## ScSeF [C2/m], +0.75% biaxial strain in the (001) plane
DFT (r2SCAN) results
calculated band-gap energy: 2.05 eV

## ZrAl3-type InPd3 [#139], (100) plane strained biaxially by -2%
DFT (PBEsol) results
calculated band-gap energy: 0.00 eV

## calcium yttrium copper selenide (CaYCuSe3) [#63]
hybrid DFT (HSE06) results
calculated band-gap energy: 1.87 eV

## yttrium scandium aluminum nitride (YScAl2N4) [#12], (010) plane strained biaxially by +2.4%
DFT (LDA) results
calculated band-gap energy: 0.66 eV

## intermetallic Nb6InSn [#200]
hybrid DFT (HSE06) results
calculated band-gap energy: 0.00 eV

## lanthanum ruthenium aluminum boride (LaRu2Al2B) [#123]
BEEF-vdW results
calculated band-gap energy: 0.00 eV

## ordered Ba0.5Sr0.25Ca0.25Te [#139]
hybrid DFT (HSE06) results
calculated band-gap energy: 2.36 eV

## lutetium manganese germanide (LuMn2Ge2) [#69]
DFT (r2SCAN) results
calculated band-gap energy: 0.00 eV

## calcium nickel germanide (CaNiGe) [#129]
hybrid DFT (HSE06) results
calculated band-gap energy: 0.00 eV

## thallium lead iodide (Tl2PbI4) [#12]
hybrid DFT (HSE06) results
calculated band-gap energy: 2.67 eV

## InS [Pnnm], -0.8% biaxial strain in the (001) plane
DFT (PBEsol) results
remark: doubtful: it relaxed to a cell whose proportions differ from the given one's by over 8%
calculated band-gap energy: 0.81 eV
experiment: unstrained InS (orthorhombic, Pnnm): band gap 2.07 eV (4.2 K)

## intermetallic SrAg2Ga [#166], +1.6% [1-100] uniaxial strain
hybrid DFT (HSE06) results
calculated band-gap energy: 0.00 eV

## ordered MgSe0.25Te0.75 [#160]
PBEsol+D3(BJ)+U results
calculated band-gap energy: 1.97 eV

## Mg4CdO5 [C2/m]
AM05 results
calculated band-gap energy: 2.74 eV

## hexagonal Pd2Ge [#189], (0001) plane strained biaxially by -1%
MS-B86bl results
calculated band-gap energy: 0.00 eV

## HfHgCuNaSSe3 [#1]
PBEsol0 results
calculated band-gap energy: 2.18 eV

## tin selenide (SnSe) [#186]
optPBE-vdW results
remark: doubtful: the gap is so narrow that the bands may be crossed or inverted
calculated band-gap energy: 0.08 eV
experiment: SnSe (orthorhombic layered (GeS type), Pnma): band gap 0.8 eV (single crystal, 300 K, optical reflectance)

## ordered Sc0.5Al0.5N [#160], under uniaxial strain of +3% in the [0001] direction, other dimensions fixed
optB88-vdW results
calculated band-gap energy: 3.05 eV

## tin nickel nitride (Sn3NiN) [#63]
hybrid DFT (HSE06) results
calculated band-gap energy: 0.00 eV

## magnesium hafnium oxide (Mg2HfO4) [#12]
r2SCAN50 results
calculated band-gap energy: 8.75 eV

## Be3HgS3Se [#160], +2% [11-20] uniaxial strain
hybrid DFT (HSE06) results
calculated band-gap energy: 2.27 eV

## TiIrCu [Cmcm], on the lattice of ZrIrCu
HSEsol+SOC results
calculated band-gap energy: 0.00 eV

## PbSc2GeO6 [R3]
HISS results
calculated band-gap energy: 4.06 eV

## lithium selenide (LiSe8) [#2]
HSE06+D3(BJ) results
calculated band-gap energy: 0.00 eV

## Sn3CSi2 [#44]
optB88-vdW results
calculated band-gap energy: 0.00 eV

## intermetallic ZrCuAl2 [#123]
hybrid DFT (HSE06) results
calculated band-gap energy: 0.00 eV

## hafnium titanium tin carbide (Hf2TiSnC4) [#156]
hybrid DFT (HSE06) results
remark: doubtful: the k-points may have missed a band edge, or a crossing of bands
calculated band-gap energy: 1.75 eV

## cobalt nickel aluminum germanide (Co2Ni4AlGe5) [#139]
hybrid DFT (HSE06) results
calculated band-gap energy: 0.00 eV

## intermetallic Zr3Au2In [#123]
HSE03+SOC results
calculated band-gap energy: 0.00 eV

## Ag2InF5 [Immm]
r2SCAN+D3(BJ)-ATM results
calculated band-gap energy: 1.34 eV

## intermetallic Hf2Pd3Ag [#99], -0.5% [001] uniaxial strain
hybrid DFT (HSE06) results
calculated band-gap energy: 0.00 eV

## Zn2HgSSe2 [#44]
DFT (r2SCAN) results
calculated band-gap energy: 0.85 eV